Simulation summary

Ga3AlSi4O14 (P1, No. 1) / PBEsol / V/N: 11.0 Å^3/atom
LaYLiAl (P4mm) / r2SCAN-L / V/N: 26.2 Å^3/atom
CuSbAs2 (I-42d, No. 122), biaxially strained by +1.5% in the (001) plane / SevenNet-0 (machine-learned potential) / V/N: 25.2 Å^3/atom
Ni5Pr (P6/mmm, No. 191) / CHGNet 0.3.0 (machine-learned potential) / V/N: 14.1 Å^3/atom; vs observed: volume 14.12 Å³/atom (diffraction)
PtPd15 (P-6m2) / LAK / V/N: 16.4 Å^3/atom
Al2CuAgHg4 (R-3m, No. 166) / PET-OMat-S (machine-learned potential) / V/N: 20.3 Å^3/atom
Mg2GeSiN4 (I-42m, No. 121) / r2SCAN / V/N: 11.0 Å^3/atom
PbCaSrBaSe4 (P1, No. 1) / r2SCAN / V/N: 30.9 Å^3/atom
NpS2 (P4/nmm, No. 129) / PET-OMat-S (machine-learned potential) / V/N: 19.8 Å^3/atom
AlInSe3 (Cmc2_1, No. 36), biaxially strained by -1.5% in the (010) plane / HSE06+D3 / V/N: 25.4 Å^3/atom
Pb2CdO2I2 (C2/m) / r2SCAN+rVV10 / V/N: 25.4 Å^3/atom
nickel diselenide (NiSe2) (C2/m, No. 12), biaxially strained by +2.4% in the (001) plane / PBEsol / V/N: 17.6 Å^3/atom; vs observed: unstrained NiSe2 (Pa-3): volume 17.67 Å³/atom (diffraction)
TeAsBr (P3m1, No. 156) / HSE06+D3 / V/N: 28.4 Å^3/atom
InNiAuAg (P3m1, No. 156) / rev-vdW-DF2 / V/N: 17.0 Å^3/atom
AgTa3 (Cmmm, No. 65), under 8 GPa / r2SCAN / V/N: 17.0 Å^3/atom
TlCs2PO4 (Imm2, No. 44) / WC / V/N: 20.9 Å^3/atom
Hf4NbC5 (I4/m) / HSE06 / V/N: 12.1 Å^3/atom
ordered Sn0.25Ge0.75 (R3m, No. 160), under 0.5 GPa / PBEsol / V/N: 25.5 Å^3/atom
InCu3AuPd (P3m1, No. 156) / PBEsol / V/N: 14.3 Å^3/atom
Au7PdCu (P-31c, No. 163) / PBEsol / V/N: 16.4 Å^3/atom
CoPd5Mn2 (P3m1, No. 156) / PBEsol / V/N: 13.9 Å^3/atom
ordered Mg0.5Hg0.5Se (C2/m, No. 12) / PBEsol / V/N: 21.8 Å^3/atom
GaHg2NaS4 (I-42m, No. 121), biaxially strained by +0.75% in the (001) plane / MACE-MPA-0+D3(BJ) (machine-learned potential) / V/N: 24.2 Å^3/atom
diindium tritelluride (In2Te3) (Cmc2_1, No. 36) / rev-vdW-DF2 / V/N: 34.2 Å^3/atom; vs observed: In2Te3 (F-43m): volume 35.18 Å³/atom (diffraction)
Li8AuCu (I4_1/a, No. 88), biaxially strained by -0.5% in the (001) plane / r2SCAN+SOC / V/N: 15.8 Å^3/atom
NiMo2W2 (P1, No. 1) / PET-OMat-S (machine-learned potential) / V/N: 15.1 Å^3/atom
Co6Mn (C2/m, No. 12) / MEAM (force field) / V/N: 11.1 Å^3/atom
Co2Ta (Cmmm, No. 65) / SevenNet-0 (machine-learned potential) / V/N: 12.7 Å^3/atom; vs observed: Co2Ta (Fd-3m): volume 12.59 Å³/atom (diffraction)
Cu2Ni9Fe (P4/mmm, No. 123), ε_[001] = -1.2%, uniaxial / EAM (force field) / V/N: 11.1 Å^3/atom
Li6TiY2 (P6/mmm, No. 191) / MACE-MPA-0 (machine-learned potential) / V/N: 21.5 Å^3/atom
ordered Si0.375Ge0.625O2 (P1, No. 1), under 6 GPa / r2SCAN / V/N: 11.7 Å^3/atom
B2 CoGa (Pm-3m), +1.5% biaxial strain in the (111) plane / r2SCAN+rVV10 / V/N: 11.6 Å^3/atom; vs observed: unstrained CoGa (Pm-3m): volume 11.98 Å³/atom (diffraction)